When the (211) surface of NiAl (Pm-3m) is calculated with RPBE//rev-vdW-DF2 (remark: not checked against measurements), the work function Φ is 4.31 eV. In the lab, NiAl (CsCl structure (B2), Pm-3m) shows a work function of 4.81 eV ((110) face, photoemission low-energy cutoff).